DFT results

H4NF in P63mc, +0.5% equibiaxial strain in (0001) by r²SCAN (remark: without LO-TO splitting) -> ω_max(Γ) 3185 cm-1; vs observed: unstrained H4NF (P63mc): highest zone-centre phonon = 2876 cm⁻¹ (powder, Raman spectroscopy)